Calculated properties

Compound, Space group, System, Theory, Remark, Result, experiment
CuC3NH4I, #2, "2D sheet, 2 layers", HSE06+D3, -, electron affinity (EA) 3.10 eV, -
orthorhombic diantimony triselenide, #62, "2D sheet, 1 layer", HSE06@PBE, -, VBM depth below vacuum 5.50 eV, "Sb2Se3 (orthorhombic, Pbnm setting, Pnma): ionisation energy = 5.13 eV ((100) face, XPS valence band edge and secondary electron cut-off)"
Y2PdGa, Fm-3m, "(110) surface, 7.4 Å film", r²SCAN+D3(BJ)-ATM, -, E_vac − EF 3.58 eV, -
Zr2Hf2N3, #12, -, DFT (PBEsol), without LO-TO splitting, highest phonon wavenumber at q = 0 (without LO–TO splitting) 569 cm⁻¹, -
In2Pd3La, #194, -, DFT (PBEsol), -, density of states within about 0.4 eV of the Fermi energy 0.545 states/eV per atom, -
AlCu4Y2Ge3, #21, "Sn(Ge) defect (5-fold site), 1 in 9", DFT (PBEsol), -, density of states within about 0.4 eV of the Fermi energy 0.320 states/eV per atom, -
Sn2Hf3Se5Te5, #1, "Se(i)^{0} defect, 30-atom cell, from the pure elements", r²SCAN+D3(BJ), -, defect formation enthalpy ΔHf 0.60 eV, -
Ti3Zr3SiAs2, #157, -, HLE17, -, density of states within about 0.4 eV of the Fermi energy 0.713 states/eV per atom, -
InIr2W, #123, -, DFT (PBEsol), -, density of states within about 0.4 eV of the Fermi energy 0.474 states/eV per atom, -
Ba5Al5P, P-6m2, -, DFT (r2SCAN), -, density of states within about 0.4 eV of the Fermi energy 0.372 states/eV per atom, -
PtRuTa2(001), #12, 4.8 Å film, BEEF-vdW, doubtful: it includes the strain energy of another functional's geometry, E_surf 2.07 J/m², -
GaCo2Ge, #225, "V(Ga)^{0} defect, 32-atom cell, from the pure elements", DFT (r2SCAN), doubtful, defect formation enthalpy ΔHf 0.92 eV, -
CrNi5, P-62m, -, DFT (PBEsol), -, bulk modulus B 245 GPa, -
VTiC(110), #122, 7.3 Å film, MACE-MPA-0 (machine-learned potential), -, E_surf 2.93 J/m², -
Chevrel-phase Mo6YS8, -, "V(S)^{0} defect (next to 3 Mo and 1 Y), 30-atom cell", HSE12s, -, density of states within about 0.4 eV of the Fermi energy 0.218 states/eV per atom, -
1T-VS2, P-3m1, "F substituting for S, 5.56% F", optPBE-vdW, "doubtful: the cells may differ in a second way, such as a distortion that only some of them made, so their differences needn't come from the stated change", density of states within about 0.4 eV of the Fermi energy 0.547 states/eV per atom; DOS spin polarization near EF -1.53 %; total spin moment ms of the cell 7.627 μ_B; maximum site-projected spin moment 0.930 μ_B, -
Zn3Hf5(110), #123, 6.8 Å film, DFT (PBEsol), -, E_surf 2.01 J/m², -
Bi2HgRb2Cs2, #166, "Sn(Bi) defect, 1 in 8", DFT (PBEsol), -, total spin moment ms of the cell 1 μ_B; maximum site-projected spin moment 0.185 μ_B, -
Ni2ScLaSi2, #164, -, PET-OMat-S (machine-learned potential), -, C44 47.49 GPa; isotropic Poisson ratio (VRH) 0.276; polycrystalline longitudinal sound velocity 5.668 km/s; aggregate shear-wave velocity VS 3.151 km/s; Debye temperature from elastic constants 401.4 K, -
ordered CdS0.8Se0.2(11-20), #166, 5.8 Å film, hybrid DFT (HSE06), doubtful: it includes the strain energy of another functional's geometry, E_surf 0.77 J/m², -
ScYO2, #166, "O(i)^{0} defect, 28-atom cell", DFT (PBEsol), doubtful, total spin moment ms of the cell 0.222 μ_B; maximum site-projected spin moment 0.026 μ_B, -
hexagonal dilithium peroxide, #194, "Zr(Li) defect (site 2 of 2), 1 in 16", DFT (PBEsol), -, total spin moment ms of the cell 2.999 μ_B; maximum site-projected spin moment 0.326 μ_B, -
Mg4Sc3TiRh4Pt4, P-42m, -, DFT (PBEsol), -, density of states within about 0.4 eV of the Fermi energy 0.422 states/eV per atom, -
RhNb8(110), #139, 13.7 Å film, r²SCAN+rVV10, -, density of states within about 0.2 eV of the Fermi energy 0.859 states/eV per atom, -